First-principles data

tetragonal AlIn₄CuSe₈ in P4̄2m was studied in HISS+SOC (remark: without LO-TO splitting), where its highest Γ-point phonon frequency equals 376 cm-1.

orthorhombic Pt₂Mn in Immm was studied in DFT-r2SCAN (remark: not the ground state), where its lowest zone-center optical phonon frequency (negative if imaginary) equals 85.06 cm-1.

Within DFT-PBEsol, cubic CuLiSe in F4̄3m is found to have an electron band mass of 0.08 m_0.

Ag2TlBiCl6 in R3 (+2% biaxial strain in the (0001) plane) was studied in DFT-r2SCAN, where its out-of-plane strain ε⊥ for the (0001) orientation equals -3.020 %.

Within PET-OMAD-S (machine-learned potential), monoclinic PbSnMg₂S₂Se₂ in Cm (+2% uniaxial strain along [001]) is found to have an E_strained − E_unstrained of 1.608 meV/atom and a stress along the uniaxial loading direction (positive for tension) of 1.170 GPa.

Within DFT-PBEsol, tetragonal ordered Hg₀.₂₅Cd₀.₂₅Zn₀.₅Te in P4̄m2 is found to have an E_f of -0.32 eV per atom.

Within PBEsol+SOC, rhombohedral CdZrNAs in R3̄m (on the lattice of ThCdNAs) is found to have a DOS near EF (about ±0.2 eV) of 0.157 states/eV per atom.

La2LuNi2 in Cmmm was studied in r²SCAN+rVV10, where its calculated energy band gap equals 0.00 eV.

tetragonal Ru₂LaSiAs in I4mm was studied in DFT-HSE06, where its V/N equals 17.9 Å3/atom.

Within SevenNet-0 (machine-learned potential), orthorhombic NiIrTa in Imm2 (remark: doubtful: it relaxed to a cell whose proportions differ from the given one's by over 8%) is found to have an E_f of -0.47 eV per atom.

orthorhombic Ag₃PS₄ in Pmn2₁ (+0.5% biaxial strain in the (100) plane) was studied in DFT-PBEsol, where its V/N equals 20.7 Å3/atom. As measured, unstrained Ag3PS4 (Pmn21) has a volume of 21.32 Å³/atom (diffraction).

W3TiC2Si2 in P3m1 was studied in DFT-PBEsol, where its intrinsic resistivity at 300 K equals 57.5 micro-ohm cm.

RbLiSnCl6 in P312 was studied in r²SCAN+D3(BJ) (remark: without LO-TO splitting), where its highest Γ-point phonon frequency equals 325 cm-1.

Within r²SCAN+rVV10, tetragonal Co₄Fe₃Ge in P4/mmm is found to have a magnetic moment of 1.97 Bohr magnetons per atom.

Within DFT-HSE06, orthorhombic Ga₂BaS₂Te₂ in Cccm is found to have a calculated energy band gap of 2.18 eV.

rhombohedral In₃Sc₄N₇ in R3m (-3% uniaxial strain along [0001]) was studied in PET-OMat-S+D3(BJ) (machine-learned potential), where its V/N equals 11.6 Å3/atom.